DFT results

We ran DFT-r2SCAN on N substituting for O in scheelite-type CaMoO4 (I41/a) (6.25% N) and found that its lattice constant a is 5.244 Å, its lattice constant c is 11.45 Å, its mean distance from the doped site to its nearest neighbour is 1.838 Å and its change in volume per atom is 0.810 %.

We ran DFT-PBEsol on antimony incorporated on the manganese sublattice in CsMnAs (P4/nmm) (1 in 8) (remark: doubtful: the cell's symmetry or starting geometry may have kept it from a lower structure) and found that its lattice constant a is 4.167 Å, its lattice constant c is 12.36 Å and its change in volume per atom is 3.163 %.

We ran DFT-r2SCAN on Au substituting for Rh in Ti2Rh (I4/mmm) (1 in 9) and found that its lattice constant a is 3.065 Å, its lattice constant c is 9.832 Å, its mean distance from the doped site to its 8 nearest neighbours is 2.723 Å and its change in volume per atom is 1.221 %.

When Au substituting for Pt in Cs3PtH5 (P4/mbm) (1 in 4) is calculated with DFT-r2SCAN, the lattice constant a is 8.304 Å, the lattice constant c is 6.191 Å, the mean distance from the doped site to its 4 nearest neighbours is 1.628 Å and the change in volume per atom is 2.937 %.

We ran DFT-HSE06 on K2HOBr (P21/m) and found that its lattice constant a is 6.819 Å, its lattice constant b is 4.263 Å, its lattice constant c is 8.546 Å, its density is 2.463 g/cm³, its mean distance to the nearest neighbour is 2.069 Å and its β of the conventional cell is 108.1 °. As measured, K2HOBr (P21/m) has a = 6.724, b = 4.272, c = 8.442 Å (single crystal, single-crystal X-ray diffraction, on the paper's own axes).

We ran DFT-r2SCAN on ordered PdIn0.75Al0.25 (R3) and found that its lattice constant a is 7.360 Å and its lattice constant c is 8.721 Å.

When Pd3Ni3Ge2Si (P31m) is calculated with DFT-r2SCAN, the lattice constant a is 6.212 Å and the lattice constant c is 3.514 Å.

When platinum incorporated on the silver sublattice in AgCu6 (I4/mmm) (1 in 5) is calculated with DFT-r2SCAN, the lattice constant a is 2.650 Å, the lattice constant c is 24.45 Å, the mean distance from the doped site to its 12 nearest neighbours is 2.680 Å and the change in volume per atom is -0.444 %.

When Zr2Rh2In (P4/mbm) is calculated with DFT-r2SCAN, the lattice constant a is 7.514 Å and the lattice constant c is 3.309 Å.

We ran DFT-r2SCAN on indium incorporated on the gold sublattice in Zr6NbAu (C2/m) (1 in 4) and found that its lattice constant a is 6.718 Å, its lattice constant b is 6.716 Å, its lattice constant c is 8.378 Å, its mean distance from the doped site to its 8 nearest neighbours is 3.023 Å and its change in volume per atom is 0.760 %.

We ran DFT-r2SCAN on TiCuSn4 (P4/mcc) and found that its lattice constant a is 6.844 Å and its lattice constant c is 5.398 Å.

When CaY3Ag4 (P4/mmm) is calculated with DFT-r2SCAN, the lattice constant a is 5.144 Å and the lattice constant c is 7.256 Å.

We ran DFT-r2SCAN on In2Ga4P3As3 (P1) and found that its lattice constant a is 4.013 Å, its lattice constant b is 6.634 Å and its lattice constant c is 10.68 Å.

When BaMo3Se3 (P63/m) is calculated with DFT-r2SCAN, the lattice constant a is 9.037 Å, the lattice constant c is 4.498 Å, the density is 6.913 g/cm³, the mean distance to the nearest neighbour is 2.759 Å and the shortest distance between two atoms is 2.632 Å. As measured, BaMo3Se3 (P63/m) has a = 9.07, c = 4.31 Å.

When As substituting for P in SrIn2P2 (R-3m) (1 in 14) is calculated with DFT-r2SCAN, the lattice constant a is 4.136 Å, the lattice constant c is 26.91 Å, the mean distance from the doped site to its 3 nearest neighbours is 2.703 Å and the change in volume per atom is 0.554 %.

We ran DFT-r2SCAN on tungsten incorporated on the vanadium sublattice in TiVMo6 (P4/mmm) (1 in 4) and found that its lattice constant a is 4.430 Å, its lattice constant c is 6.269 Å, its mean distance from the doped site to its 8 nearest neighbours is 2.715 Å and its change in volume per atom is 0.602 %.

When Bi substituting for Te (site 4 of 8) in Mg3Cd5Te8 (Pm) (1 in 16) is calculated with DFT-r2SCAN, the lattice constant a is 7.960 Å, the lattice constant b is 4.616 Å, the lattice constant c is 15.41 Å, the mean distance from the doped site to its 4 nearest neighbours is 2.870 Å and the change in volume per atom is 0.491 %.

We ran DFT-r2SCAN on vanadium incorporated on the tungsten sublattice (site 2 of 2) in WN (P63mc) (1 in 16) and found that its lattice constant a is 5.714 Å, its lattice constant c is 5.726 Å, its mean distance from the doped site to its 6 nearest neighbours is 2.145 Å and its change in volume per atom is -0.841 %.

When Cu2NiGeS4 (Fmm2) is calculated with DFT-PBEsol, the lattice constant a is 7.297 Å, the lattice constant b is 7.309 Å, the lattice constant c is 10.33 Å, the density is 4.660 g/cm³, the mean distance to the nearest neighbour is 2.208 Å and the mean distance from Ni to its 4 nearest neighbours is 2.179 Å.

When Ba2SrTi3O9 (Cmm2) is calculated with DFT-r2SCAN, the lattice constant a is 5.605 Å, the lattice constant b is 16.80 Å and the lattice constant c is 4.016 Å.

When indium incorporated on the zinc sublattice in LaZnPO (R-3m) (1 in 8) is calculated with DFT-PBEsol, the lattice constant a is 4.036 Å, the lattice constant c is 31.06 Å, the mean distance from the doped site to its 4 nearest neighbours is 2.545 Å and the change in volume per atom is 1.822 %.

When palladium incorporated on the titanium sublattice in L12 TiAl3 (Pm-3m) (1 in 8) is calculated with DFT-r2SCAN, the lattice constant a is 3.955 Å, the mean distance from the doped site to its 12 nearest neighbours is 2.788 Å and the change in volume per atom is -0.082 %.

When Pt3Cu2In (C2/m) is calculated with DFT-r2SCAN, the lattice constant a is 4.070 Å, the lattice constant b is 12.16 Å and the lattice constant c is 7.138 Å.

When germanium incorporated on the gallium sublattice (site 2 of 5) in ordered In0.375Ga0.625P (Cm) (1 in 15) is calculated with DFT-r2SCAN, the lattice constant a is 6.912 Å, the lattice constant b is 3.990 Å, the lattice constant c is 26.10 Å, the mean distance from the doped site to its 4 nearest neighbours is 2.427 Å and the change in volume per atom is 0.614 %.

We ran DFT-HSE06 on K2ScTlI6 (R3) and found that its lattice constant a is 8.541 Å and its lattice constant c is 21.90 Å.

We ran DFT-r2SCAN on zinc incorporated on the manganese sublattice in tau-MnAl (P4/mmm) (1 in 16) and found that its lattice constant a is 2.711 Å, its lattice constant c is 3.685 Å, its mean distance from the doped site to its 12 nearest neighbours is 2.695 Å and its change in volume per atom is 0.957 %.

We ran DFT-r2SCAN on phosphorus incorporated on the sulfur sublattice (site 4 of 4) in Zr2CoS4 (Cm) (25% P) and found that its lattice constant a is 13.67 Å, its lattice constant b is 3.688 Å, its lattice constant c is 6.381 Å, its mean distance from the doped site to its nearest neighbour is 2.271 Å and its change in volume per atom is 5.548 %.

We ran DFT-PBEsol on arsenic incorporated on the tellurium sublattice (4-fold site) in Cr4VTe8 (P-3m1) (1 in 16) and found that its lattice constant a is 7.656 Å, its lattice constant c is 5.902 Å, its mean distance from the doped site to its 4 nearest neighbours is 2.474 Å and its change in volume per atom is -2.554 %.

When YCo3Ga2 (P6/mmm) is calculated with DFT-r2SCAN, the lattice constant a is 8.773 Å and the lattice constant c is 4.006 Å. When it is measured, a = 8.819, c = 4.056 Å (diffraction).

When TiNbCN (C2/m) is calculated with DFT-r2SCAN, the lattice constant a is 9.773 Å, the lattice constant b is 4.368 Å and the lattice constant c is 8.752 Å.

We ran DFT-r2SCAN on beryllium incorporated on the aluminum sublattice in WAl12 (Im-3) (4.17% Be) and found that its lattice constant a is 7.508 Å, its mean distance from the doped site to its 11 nearest neighbours is 2.745 Å and its change in volume per atom is -1.222 %.

When BeCd4SSe4 (R3m) is calculated with DFT-HSE06, the lattice constant a is 4.161 Å, the lattice constant c is 51.72 Å, the density is 5.183 g/cm³, the mean distance to the nearest neighbour is 2.495 Å and the shortest distance between two atoms is 2.194 Å.